First-principles data

r²SCAN run on C₄CdN₄Ni in Immm finished: magnetization M = 0.0 μB per atom
r²SCAN+U run on Ba₂MnNiO₆ in Fm3̄m finished: volume per atom = 12 Å³ per atom
PBE run on InRbTe₂ in I4/mcm finished: theoretical density = 4.89 g/cm^3, energy relative to competing phases = -47 meV atom⁻¹, cohesive energy of the solid = 2.69 eV atom⁻¹
HSE06 run on F₄PbYb in I4₁/amd finished: calculated Eg^dir = 1.68 eV, theoretical density = 7.82 g/cm^3, energy relative to competing phases = 154 meV atom⁻¹
PBE run on RbAuF₄ (rubidium tetrafluoroaurate) in I4/mcm finished: formation enthalpy = -1.8 eV atom⁻¹
HSE06 run on AlAuCs₂F₆ in I4/mmm finished: calculated Eg = 4.7 eV
r²SCAN run on Cl₆LuY in Amm2 finished: formation enthalpy = -2.6 eV atom⁻¹
r²SCAN run on Be₄Ca₂Si₂Zr in P3̄m1, no spin finished: formation enthalpy = -0.2 eV atom⁻¹
r²SCAN run on As₂BaMgZn in P4₂/mmc finished: formation enthalpy = -1.0 eV atom⁻¹
r²SCAN run on Tl₂MoO₄ (thallium(I) molybdate) in C2 finished: volume per atom = 20 Å³ per atom; vs measured: Tl2MoO4 (P-3m1): volume 19.68 Å³/atom (350 K, diffraction)
r²SCAN run on NiThS in P4/nmm finished: theoretical density = 8.86 g/cm^3, energy relative to competing phases = 228 meV atom⁻¹, cohesive energy of the solid = 5.72 eV atom⁻¹, DOS at the Fermi level = 0.40 per eV per atom
r²SCAN run on BiFe₃ in Pm3̄m finished: volume per atom = 15 Å³ per atom
r²SCAN run on RaSrHf2O6 in Imm2 finished: magnetization M = 0.0 μB per atom
r²SCAN+rVV10 run on Mg₃MnTe₄ in Pm finished: maximum local magnetic moment = 4.39 μ_B, Js = 0.00 T, magnetic energy difference ΔE = E_other − EFM (lowest-energy other order) = -27.6 meV per magnetic atom
r²SCAN run on CrGaMnOs in F4̄3m finished: G-modulus = 87 GPa, tensile modulus = 223 GPa
r²SCAN run on Mn₂Se₄Sn in C2/m finished: volume per atom = 25 Å³ per atom
HSE06 run on Ba₇Cl₃H₇O₂ in R3m finished: calculated Eg^dir = 2.14 eV
r²SCAN run on anticotunnite lithium sulphide finished: magnetization M = 0.0 μB per atom
r²SCAN run on Cs₂F₆KNi in Fm3̄m finished: theoretical density = 4.47 g/cm^3, energy relative to competing phases = -23 meV atom⁻¹, cohesive energy of the solid = 3.91 eV atom⁻¹
r²SCAN+U run on CoF₆Tl in P1̄ finished: magnetization M = 0.0 μB per atom
r²SCAN run on Be2GaPTe2 in P3m1 finished: formation enthalpy = -0.5 eV atom⁻¹
PBE run on Ca₅Sb₃ in I4/mcm finished: volume per atom = 32 Å³ per atom; vs measured: Ca5Sb3 (P63/mcm): volume 31.02 Å³/atom (diffraction)
r²SCAN run on B₄LuNb in P6/mmm finished: volume per atom = 10 Å³ per atom
r²SCAN run on Ca2BN2I in C2/m finished: theoretical density = 3.09 g/cm^3, cohesive energy of the solid = 5.01 eV atom⁻¹